Simulation summary

Within DFT (PBEsol), the neutral point defect $\mathrm{N_{i}}$ in Zr$_{8}$N$_{7}$ in #12 (supercell of 30 atoms) is found to have a D(E) averaged from about 0.4 eV below to about 0.4 eV above E$_{F}$ of 0.334 states/eV per atom.
Within DFT (PBEsol), CuZnBi in F-43m is found to have a D(E) averaged from about 0.2 eV below to about 0.2 eV above E$_{F}$ of 0.330 states/eV per atom and a mean Fermi velocity ⟨v$_{F}$⟩ of 10.46 10⁵ m/s.
the (11-20) Ba$_{2}$PtCu surface in #160 (8.9 Å thick layer) was studied in DFT-LDA, where its D(E) averaged from about 0.2 eV below to about 0.2 eV above E$_{F}$ equals 0.845 states/eV per atom.
Within HSE12s, the (11-20) surface of MnSb2O6 in P-31m (5.2 Å film) (remark: doubtful: the cell's symmetry or starting geometry may have kept it from a lower structure) is found to have a calculated VBM–CBM gap of 1.1 eV. In the lab, MnSb2O6 (P321) shows a band gap of 1.78 eV (nanostructure, photoacoustic spectroscopy).
the (100) HfRuSi surface in #62 (9.5 Å thick layer) was studied in DFT (PBEsol), where its D(E) averaged from about 0.2 eV below to about 0.2 eV above E$_{F}$ equals 0.748 states/eV per atom.
Within HSE06 hybrid DFT, the (100) surface of Na2UO4 in Pbam (5.7 Å film) is found to have an EA of 2.4 eV.
The point defect $\mathrm{Bi_{Sb}}$ in Hf$_{4}$SbAs$_{2}$P in #187 (substituted fraction x = 1/4) was studied in optB88-vdW (remark: doubtful: it includes the strain energy of another functional's geometry), where its energy of substitution equals 0.9 eV.
Within DFT (PBEsol), the point defect $\mathrm{C_{O}}$ in magnetite (ferrosoferric oxide) (substituted fraction x = 1/16) (remark: doubtful) is found to have an energy of substitution of 3.6 eV.
Within r2SCAN meta-GGA, MnCr$_{3}$Co$_{4}$Ge$_{4}$ in #12 is found to have an atomic volume of 13 Å^3/atom.
Within DFT-LDA, the neutral point defect $\mathrm{As_{Ga}}$ (site 1 of 8) in Ga$_{4}$PAs$_{3}$ in #8 (32-atom supercell, referenced to the pure elements) (remark: doubtful: it includes the strain energy of another functional's geometry) is found to have a formation energy of 2.1 eV.
TiBr$_{2}$I in #63 was studied in DFT-LDA (remark: doubtful: the cell's symmetry or starting geometry may have kept it from a lower structure), where its magnetic moment equals 0.0 μ_B/atom.
Within AM05, the (100) CoPtCu$_{2}$ surface in #139 (5.5 Å thick layer) is found to have a magnetic moment of 0.6 μ_B/atom.
Within HSEsol, the point defect $\mathrm{Bi_{Mg}}$ in AlB2-type magnesium diboride (doped with 12.5% bismuth) is found to have a D(E) averaged from about 0.4 eV below to about 0.4 eV above E$_{F}$ of 0.171 states/eV per atom.
Within DFT (PBEsol), the (100) Zn$_{2}$GaPN$_{4}$ surface in #82 (4.5 Å thick layer) is found to have an ionization energy of 5.5 eV.
GaAlSTe$_{2}$ in #9 was studied in r2SCAN meta-GGA, where its B$_{0}$ equals 27 GPa.
The (100) surface of Pd2CuAl in I4/mmm (6.0 Å film) was studied in DFT (PBEsol), where its vacuum work function equals 4.7 eV.
Within r2SCAN meta-GGA, FeRh$_{2}$S$_{4}$ in #141 is found to have a D(E) averaged from about 0.4 eV below to about 0.4 eV above E$_{F}$ of 0.605 states/eV per atom.
Ag substituting for Sr in SrSnO3 in R-3c (25% Ag) was studied in DD-PBE0 (remark: doubtful: the cells may differ in a second way, such as a distortion that only some of them made, so their differences needn't come from the stated change), where its calculated maximum gap around the Fermi energy equals 2.513 eV, its calculated electronic gap between occupied and empty levels equals 2.513 eV and its highest spin magnetic moment among all atomic sites equals 0.410 μ_B. When undoped SrSnO3 (Pnma) is measured, the band gap is 3.93 eV.
Y3Al3In2N8 in P2/m was studied in DSH, where its calculated VBM–CBM gap equals 3.1 eV.
Within GAM, the (010) Cs$_{2}$Pb$_{2}$STe$_{2}$ surface in #12 (7.9 Å thick layer) (remark: doubtful: it includes the strain energy of another functional's geometry) is found to have a specific surface energy of 0.2 J/m2.
Within r2SCAN meta-GGA, CaZnAl in C2/m is found to have a D(E) averaged from about 0.4 eV below to about 0.4 eV above E$_{F}$ of 0.429 states/eV per atom.
the (010) SrYCuS$_{3}$ surface in #11 (7.7 Å thick layer) was studied in HISS, where its calculated VBM–CBM gap equals 3.2 eV.
Within DFT (PBEsol), the (100) La$_{2}$Cr$_{2}$CSi$_{2}$ surface in #139 (4.0 Å thick layer) is found to have a calculated VBM–CBM gap of 0.0 eV.
Within r2SCAN+rVV10, Cl substituting for S (site 1 of 2) in AsS in P212121 (1 in 16) (remark: doubtful: it includes the strain energy of another functional's geometry) is found to have an energy of substitution of -0.1 eV.